First-principles data

| formula | space group | system | theory | remark | result | experiment |
|---|---|---|---|---|---|---|
| ordered Sn0.5Ge0.5 | R-3m, #166 | +1% (0001) biaxial strain | GFN1-xTB (tight binding) | - | strain energy Es 1.469 meV atom⁻¹; average in-plane normal stress (+ tensile, − compressive) 0.741 GPa | - |
| GeH3Cl | Cmc2_1, #36 | external pressure of 6 GPa | rev-vdW-DF2 | without LO-TO splitting | highest optical phonon frequency at Γ 2196 cm^-1 | - |
| RhIn | P2_13, #198 | - | HSE06 hybrid DFT | - | V/N 16.9 Å^3/atom | RhIn (Pm-3m): volume 16.32 Å³/atom (diffraction) |
| Ag2PbSeTe2 | Cmc2_1, #36 | - | DFT (PBEsol) | - | electronic DOS in a window of about ±0.4 eV centered on the Fermi energy 0.597 states/eV per atom | - |
| ReB2-type RuB2 | - | [0001] axis strained uniaxially by +1% | r2SCAN-L | - | V/N 9.0 Å^3/atom | unstrained RuB2 (Pmmn): volume 8.97 Å³/atom (diffraction) |
| RuAlCl6 | R-3m, #166 | [0001] axis strained uniaxially by -2% | rVV10 | not the ground state; doubtful: the run may have ended in a false, metastable or unconverged electronic or spin state | largest normal-mode wavenumber at the simulation cell's Brillouin-zone center 382.1 cm^-1 | - |
| hexagonal CoNiP | P-62m, #189 | - | optB88-vdW | - | electronic DOS in a window of about ±0.2 eV centered on the Fermi energy 0.641 states/eV per atom | - |
| ordered W0.75Mo0.25 | Pm-3n, #223 | - | MS2 | doubtful: it includes the strain energy of another functional's geometry | E_form 0.12 eV/atom | - |
| KAuTe2 | P4/mbm, #127 | - | r2SCAN meta-GGA | - | calculated Eg^dir 1.111 eV | - |
| ScAgSe2 | P3m1, #156 | fixed ScAgS2 cell | HSE06 hybrid DFT | - | calculated Eg^dir 2.357 eV | - |
| ilmenite CdSnO3 | R-3, #148 | - | DFT (PBEsol) | - | calculated Eg^dir 1.153 eV | band gap 3.07 eV (ilmenite) |
| Hf5FeS6 | P-31m, #162 | - | HSE06 hybrid DFT | not the ground state | calculated band gap 0.00 eV | - |
| Mo2CrS2Se4 | P3m1, #156 | - | r2SCAN+rVV10 | not the ground state; doubtful | E_form -0.70 eV/atom | - |
| K2PdCl3Br | Amm2, #38 | - | PBEsol+DMFT | - | largest local d moment surviving at long times in the paramagnet 0.020 μB; maximum equal-time d-shell moment 0.808 μB | - |
| Mg2V2IBr7 | Cm, #8 | - | r2SCAN+D3(BJ) | not the ground state | V/N 27.1 Å^3/atom | - |
| ZrNb2ReS8 | P3m1 | - | rVV10 | - | E_form -1.03 eV/atom | - |
| TaRu3B | Pm-3m, #221 | - | DFT (PBEsol) | - | intrinsic resistivity at 300 K 14.7 micro-ohm cm | - |
| post-aragonite SrCO3 | Pmmn, #59 | - | r2SCAN meta-GGA | doubtful | orientationally averaged effective hole mass (harmonic average) 1.705 m₀ | - |
| Ba5AsP7 | Cm, #8 | fixed Ca5AsP7 cell | r2SCAN meta-GGA | doubtful | one-third of the trace of the high-frequency dielectric tensor 12.51; zero-frequency electronic refractive index (directional average) 3.538 | - |
| Ag3TaSe2Te2 | Cmm2 | - | HSE06 hybrid DFT | doubtful: it includes the strain energy of another functional's geometry | E_form -0.45 eV/atom | - |
| In2GaAlAs4 | Amm2, #38 | - | DFT-LDA | - | V/N 24.8 Å^3/atom | - |
| ScIr2RhB2 | Cmmm, #65 | - | r2SCAN+D3(BJ)-ATM | - | V/N 12.7 Å^3/atom | - |
| HfNb3Sn2 | Amm2, #38 | - | DFT (PBEsol) | - | electronic DOS in a window of about ±0.2 eV centered on the Fermi energy 0.676 states/eV per atom | - |
| Mg2Hg2S3Se | P3m1, #156 | - | HSE06 hybrid DFT | - | E_form -0.89 eV/atom | - |
| In3Ga2P3Sb2 | R3m, #160 | [1-100] axis strained uniaxially by +1% | r2SCAN meta-GGA | without LO-TO splitting | highest optical phonon frequency at Γ 353 cm^-1 | - |
| BaSrCa3Te5 | Cm, #8 | - | MACE-MPA-0 (machine-learned potential) | - | E_form -1.70 eV/atom | - |
| AuZn5 | P-62m | - | HSE06 hybrid DFT | - | bulk elastic modulus 95 GPa | - |
| MnFe2Al3 | P4/mmm, #123 | - | r2SCAN meta-GGA | - | V/N 12.2 Å^3/atom | - |
| monoclinic AgCNS | - | +1.5% shear, axes [010] and [100] | GAM | - | one-third of the trace of the high-frequency dielectric tensor 4.323; zero-frequency electronic refractive index (directional average) 2.079 | - |
| CuCdAlS3 | Cm, #8 | -2% (001) biaxial strain | DFT (PBEsol) | - | strain energy Es 5.027 meV atom⁻¹; average in-plane normal stress (+ tensile, − compressive) -2.011 GPa | - |
| Mg6Rh2Pd | P-3m1, #164 | - | DFT-LDA | - | electronic DOS in a window of about ±0.2 eV centered on the Fermi energy 0.294 states/eV per atom | - |
| o-HfO2 | Pca2_1, #29 | - | DFT (PBEsol) | - | wavenumber of the lowest-lying optical phonon at the Brillouin zone centre (negative if imaginary) 123.2 cm^-1; direction-averaged lattice contribution to the thermal conductivity at 300 K 11.94 W/(m K); isotropic average of the lattice thermal conductivity tensor at 300 K in the absence of isotopic disorder 11.98 W/(m K) | HfO2 (phase not stated): thermal conductivity 1.14 W/(m K) (298 to 698 K) |